First-principles data

[PET-OMat-S (machine-learned potential)] L12 TaRh3 in Pm-3m, +6.75% shear strain between [110] and [001] (remark: without LO-TO splitting): highest zone-center phonon frequency = 254 cm-1
[r²SCAN] tetragonal HfNbSnTi in P4mm, #99: density of states within about 0.2 eV of the Fermi level = 0.645 states/eV per atom, mean Fermi velocity = 3.966 10⁵ m/s, Drude plasma energy (mean over directions) = 3.877 eV, Drude plasma energy (in the basal plane) = 3.955 eV, Drude plasma energy (along c) = 3.716 eV, resistivity times mean free path, ρλ (mean over directions) = 14.36 10⁻¹⁶ Ω m²
[HSE06] tetragonal PtGe (platinum monogermanide) in P4/nmm, #129 (remark: doubtful: it includes the strain energy of another functional's geometry): formation energy = -0.5 eV/atom; vs lab value: PtGe (Pnma): formation enthalpy = -90.79 kJ/mol (direct synthesis calorimetry)
[rSCAN] tetragonal BrCdF2K in P4/mmm, #123: formation energy = -2.2 eV/atom
[HSE06] orthorhombic BaBiCdK2Sb in I212121, #24: mean electron effective mass = 0.10 m_e
[HLE17] tetragonal Na2Rb2STe in P4mm, #99 (remark: doubtful): hole mass (harmonic mean over directions) = 1.500 m_e
[BEEF-vdW] tetragonal CdN2Si in I-42d, #122, 20 GPa: computed band gap = 2.3 eV
[PET-MAD-S 1.6 (machine-learned potential)] tetragonal CaS2Y in P4/mmm, #123: lowest optical phonon at the zone centre (negative if imaginary) = 100.9 cm⁻¹
[HSE06+D3(BJ)] NbSnS2Se2 in P-6m2, at 0.5 GPa: volume = 20 Å³/atom
[SevenNet-l3i5 (machine-learned potential)] tetragonal NaBiF4 (sodium bismuth fluoride) in I41/amd, #141: elastic constant C44 = 23.12 GPa, Poisson's ratio (Hill average) = 0.315, longitudinal speed of sound in a polycrystal = 3.968 km/s, transverse speed of sound in a polycrystal = 2.064 km/s, elastic Debye temperature = 281.2 K
[PBEsol+D3] hexagonal GeKP in P63mc, #186: volume = 24 Å³/atom
[PBEsol] Zr2Ir3Al2 in R-3m, on the lattice of Zr2Ir3In2 (remark: without LO-TO splitting): highest zone-center phonon frequency = 256 cm-1
[r²SCAN] tetragonal PtTa7 in I4/mmm, #139: lowest optical phonon at the zone centre (negative if imaginary) = 101.8 cm⁻¹
[r²SCAN] orthorhombic NbRu3Ta in Cmcm, #63: lattice constant a = 4.485 Å, lattice constant b = 15.53 Å, lattice constant c = 4.486 Å, density = 12.27 g/cm³, mean distance to the nearest neighbour = 2.617 Å
[PBEsol] SrMnRhAs2 in F222: formation energy = -0.7 eV/atom
[PET-OMAD-S (machine-learned potential)] BeMg3Te4 in Cm, -1% uniaxial strain along [010]: volume = 30 Å³/atom